PBE predicts that AlB5P6 in Cm, no. 8 has a mean atomic volume of 13.1 A^3/atom.

PBE+D3 predicts that In4Se3S in P3m1, no. 156 (remark: without LO-TO splitting) has a top zone-centre optical mode of 261 cm^-1.

SevenNet-0 (machine-learned potential) gives PtNi3GeSi3 in Pm, no. 6 (+1.6% (001) biaxial strain, out-of-plane dimension fixed) a strain energy of 6.970 meV atom⁻¹ and an average in-plane stress (σxx + σyy)/2 (tensile > 0) of 4.983 GPa.

PBE0@PBE predicts that PbSn5O6 in P4mm, no. 99 has a theoretical band-gap energy of 1.32 eV.

PBEsol gives Ba2TiNbS6 in P-3m1, no. 164 (-0.8% [1-100] uniaxial strain) a mean transverse normal strain of 0.190 %.

rSCAN predicts that NiO in F-43m (remark: doubtful) has a mean atomic volume of 10.9 A^3/atom. In the lab, NiO (Fm-3m) shows a volume of 9.12 Å³/atom (diffraction).

LDA predicts that ZrN in P63/mmc has a mean atomic volume of 12.0 A^3/atom. As measured, ZrN (Fm-3m) has a volume of 11.99 Å³/atom (diffraction).

r2SCAN predicts that Ta in Im-3m has a mean atomic volume of 18.2 A^3/atom. As measured, it has a volume of 18.06 Å³/atom (diffraction).

rSCAN predicts that fcc wolfram has a theoretical band-gap energy of 0.00 eV. In the lab, W (phase not stated) shows a band gap of 0 eV (a metal, no gap).

r2SCAN+rVV10 gives CdI2-type titanium(IV) telluride (biaxial ε∥ = +3%, (0001) plane) (remark: without LO-TO splitting) a top zone-centre optical mode of 254 cm^-1.

rigid-ion Morse (force field) gives ScAlO3 in R-3 (R3 order with 36% unlike pairs) a bulk modulus of 230 GPa. As measured, ScAlO3 (orthorhombic perovskite, Pnma) has a bulk modulus of 232 GPa (298 K).

PBEsol predicts that CoPd in P3m1, no. 156 (+0.75% [1-100] uniaxial strain) has a mean transverse normal strain of -0.219 %.

PBE gives Bi3V3N8 in Pm, no. 6 (-2.4% [100] uniaxial strain) a longest Bi–X distance (X = first-shell neighbor) of 2.300 Å and a mean transverse normal strain of 0.323 %.

PET-OMat-S+D3(BJ) (machine-learned potential) predicts that In7As3PSb3 in P1, no. 1 (remark: without LO-TO splitting) has a top zone-centre optical mode of 298 cm^-1.

PBE gives Ba3FeHg10 in Pmm2, no. 25 a mean atomic volume of 29.4 A^3/atom.

LDA predicts that Fe2CoPd in P4/mmm, no. 123 has a lowest optical phonon frequency at Γ (imaginary shown as negative) of 135.5 cm^-1.

PBE predicts that rock salt hafnium(IV) carbide in Fm-3m, no. 225 has a N(E) within ~0.2 eV of EF of 0.140 states/eV per atom, a Voigt–Reuss–Hill shear modulus of 184.1 GPa, a Young's modulus E in the Hill approximation of 440.6 GPa, a C11 of 512.3 GPa, a C12 of 107.2 GPa and a C44 of 172.6 GPa. In experiments on HfC (Fm-3m), the shear modulus is 179 GPa (rock salt), the Young's modulus is 464 GPa, the C11 is 500 GPa, the C12 is 114 GPa (B1 NaCl, 298 K) and the C44 is 180 GPa (B1 NaCl, 298 K).

r2SCAN+D3(BJ) predicts that ZrTiCl8 in P2, no. 3 has a theoretical min. direct gap of 2.817 eV.

HSE06 gives Sn3Pb3Si2 in P3m1, no. 156 (+1% [1-100] uniaxial strain) (remark: doubtful: it includes the strain energy of another functional's geometry) a strain energy of -0.031 meV atom⁻¹.

PET-MAD-S 1.6 (machine-learned potential) gives Mg2HgSeTe2 in I-4m2, no. 119 (+3.6% (001) biaxial strain, out-of-plane dimension fixed) (remark: without LO-TO splitting) a top zone-centre optical mode of 264 cm^-1.

PET-MAD-S 1.6 (machine-learned potential) predicts that NaCsGeBr6 in F-43m, no. 216 (remark: without LO-TO splitting) has a top zone-centre optical mode of 210 cm^-1.

PBE predicts that TmNi4Al8 in I4/mmm, no. 139 has a mean atomic volume of 14.3 A^3/atom.

PBE+D3(BJ) predicts that Mo3ReS4Se4 in P3m1, no. 156 has an E_form of -0.69 eV per atom.

PBEsol gives L12 Au3Ni in Pm-3m (at 8 GPa) a cell length a of 3.919 Å, a mass density of 17.92 g/cm3, an average nearest-neighbor distance of 2.771 Å, a shortest center-to-vertex distance in the Au coordination polyhedron of 2.771 Å, a longest Au–X distance (X = first-shell neighbor) of 2.771 Å and a volume change of -3.851 %.